## tin carbide (SnC) in P6_3mc, No. 186
DFT (LDA) results
remark: doubtful: it includes the strain energy of another functional's geometry
enthalpy of formation: 0.8 eV per atom

## magnesium cadmium zinc oxide (Mg2CdZnO4) in P4/mmm, No. 123, +1% biaxial strain in the (110) plane
DFT-PBEsol results
minimum optical phonon frequency ω_min at the Γ point (imaginary modes negative): 102.2 cm-1

## SbNi6AsO12 in F-43m, No. 216
PBE+U results
net magnetic moment μ: 0.5 μ_B/atom

## WMoS3Te in P3m1, No. 156, -3% biaxial strain in the (0001) plane
DFT-HSE06 results
calculated direct band gap: 1.488 eV

## Nb2W2C3N in Fmm2, No. 42
DFT-PBE results
cell parameter a: 5.722 Å
b: 5.921 Å
unit cell dimension c: 10.31 Å
calculated density: 11.48 g/cm3
mean NN distance: 2.202 Å

## V3AlO6 in R3
DFT-PBE results
mean atomic volume: 20 Å³/atom

## Cs2Na2PBr in P4mm, No. 99
PET-MAD-S 1.6 (machine-learned potential) results
G_Hill: 8.96 GPa
Young's modulus (Voigt–Reuss–Hill average): 22.42 GPa
elastic stiffness coefficient c11: 33.79 GPa
elastic stiffness coefficient c12: 1.29 GPa
elastic stiffness coefficient c13: 9.96 GPa
elastic stiffness coefficient c33: 24.91 GPa

## Sn2Si7C in P1, -1.2% biaxial strain in the (001) plane
DFT-PBEsol results
remark: doubtful: it relaxed to a cell whose proportions differ from the given one's by over 8%
strain energy: 3.050 meV atom⁻¹
average in-plane stress (tensile positive): -2.027 GPa

## YSb3Te6, 2D slab, on the lattice of BiSb3Te6
DFT-PBEsol results
remark: doubtful
CBM depth below vacuum: 4.5 eV

## δ′-NbN in P6_3/mmc, No. 194, +2% biaxial strain in the (0001) plane
rSCAN results
DOS near E_F (about ±0.2 eV): 0.212 states/eV per atom
mean magnitude of the group velocity on the Fermi surface: 4.545 10⁵ m/s
strain energy: 18.55 meV atom⁻¹
average in-plane stress (tensile positive): 13.50 GPa

## HfGe3 in I4/mmm
DFT-r2SCAN results
mean atomic volume: 18 Å³/atom

## Hf2ZrTiN4 in P2/m, +1% biaxial strain in the (100) plane
MACE-MPA-0 (machine-learned potential) results
strain energy: 3.166 meV atom⁻¹
average in-plane stress (tensile positive): 4.430 GPa

## Pt-Ru-Ni compound PtRu2Ni in P-6m2, No. 187
DFT-PBEsol results
mean atomic volume: 13 Å³/atom

## Pb4Sb2O in I4/mmm
LAK results
remark: doubtful
DOS near E_F (about ±0.2 eV): 0.078 states/eV per atom

## lutetium tantalum oxide (LuTaO4) in P-4m2, No. 115, at 3 GPa
DFT-PBEsol results
minimum optical phonon frequency ω_min at the Γ point (imaginary modes negative): -134.7 cm-1

## yttrium gallium nitride (YGaN2) in R-3m, No. 166
DFT-PBEsol results
Debye temperature from elastic constants: 387.3 K

## Li-Au-Sn compound Li2AuSn in F-43m, No. 216, +2.4% biaxial strain in the (111) plane
rev-vdW-DF2 results
mean atomic volume: 18 Å³/atom
measured: unstrained Li2AuSn (F-43m): volume = 16.68 Å³/atom (diffraction)

## C, sheet, +3% biaxial strain in its plane
DFT-PBE results
strain energy: 56.76 meV atom⁻¹
mean in-plane 2D stress (positive = tensile): 10.73 N/m

## scandium telluride (Sc2Te3), 2D slab
PET-MAD-S 1.6 (machine-learned potential) results
mean 2D Young's modulus: 71.21 N/m

## BaFCl in P4/nmm, No. 129
PBEsol+D3 results
calculated energy band gap: 5.2 eV

## IrPdGeSi in Pm, -2.4% biaxial strain in the (100) plane
DFT (LDA) results
cell parameter a: 5.593 Å
b: 3.440 Å
unit cell dimension c: 5.937 Å
calculated density: 11.61 g/cm3
mean NN distance: 2.413 Å
distance from palladium to the closest atom in its first coordination shell: 2.409 Å

## tungsten carbide (WC) in P6_3mc, No. 186
DFT-r2SCAN results
mean atomic volume: 13 Å³/atom
measured: WC (P-6m2): volume = 10.38 Å³/atom (300 K, diffraction)

## TiSi2-type RuAl2, +1% uniaxial strain along [100]
DFT-PBEsol results
strain energy: 1.223 meV atom⁻¹
tension-positive uniaxial stress: 3.054 GPa

## ZrSiO4 in P-4m2, No. 115
DFT-PBEsol results
calculated density: 5.062 g/cm3
mean NN distance: 1.882 Å
cell parameter a: 3.319 Å
unit cell dimension c: 5.459 Å
⟨d⟩ from the Si site to its 4 NNs: 1.817 Å
measured: ZrSiO4 (zircon, I41/amd): density = 4.65 g/cm³